Experiment gives unstrained Co0.25Pt0.75 (Pm-3m) a saturation moment per atom of 0.61 μB. Calculations on CoPt$_{3}$ [No. 221] (+2% biaxial strain in (110), no Poisson relaxation) with mTASK yield a magnetic moment per atom of 0.8 μB per atom.